DFT results

When NaI (space group Fm-3m) is calculated with PBEsol+D3, the theoretical minimum direct band gap is 3.945 eV. As measured, it has a band gap of 5.89 eV.
We ran LAK on CuAu-ordered GaAlN2 (space group P-4m2) and found that its mean atomic volume is 11.1 Å³/atom.
When NiB (space group Cmcm) is calculated with r2SCAN, the electrical resistivity at 300 K is 9.8 μΩ-cm. In experiments on NiB (Cmcm), the resistivity is 50 μΩ cm (295 K).
When cubic wolfram (space group Im-3m) ((111)-plane biaxial strain: +2%) is calculated with LDA, the DOS within ~0.2 eV of E_F is 0.472 states/eV per atom, the mean magnitude of the group velocity on the Fermi surface is 8.098 10⁵ m/s, the polarization-averaged intraband plasma energy is 7.855 eV, the Drude plasma frequency for light polarized in the basal plane is 7.801 eV, the ω_p ∥ c is 7.964 eV and the (ρλ)_avg over directions is 7.861 10⁻¹⁶ Ω m². In experiments on W (Im-3m), the product of resistivity and mean free path is 10.1 10⁻¹⁶ Ω m² (film, by Fuchs' model, Fuchs-Sondheimer fit of resistivity against thickness). In experiments on unstrained W (Im-3m), the plasma energy is 6.41 eV (Drude fit by eye to infrared optical constants) and the plasma energy is 6.2 eV (295 K, Drude fit).
We ran revPBE on zinc-blende gallium monophosphide (ε_biax = +2.4% in the (001) plane, all other strains zero) (remark: doubtful) and found that its electron effective mass is 0.10 m₀. In the lab, unstrained GaP (zincblende, F-43m) shows an electron mass of 0.35 m_e.
When tetragonal RuCoSi₂ (space group P4/mmm) is calculated with vdW-DF, the mean atomic volume is 12.3 Å³/atom.
When Sr2Sn (space group Pnma) is calculated with PET-OMAD-S (machine-learned potential), the G_H is 15.00 GPa, the isotropic Young's modulus in the Voigt–Reuss–Hill (VRH) scheme is 37.40 GPa, the ν_VRH is 0.247, the polycrystalline longitudinal elastic wave velocity v_l is 3.163 km s⁻¹, the isotropic aggregate V_S is 1.834 km s⁻¹ and the elastic Debye temperature θ_D is 182.7 K.
We ran LDA on Pb2SnSe2Te (space group I4/mmm) and found that its bulk modulus B is 55 GPa.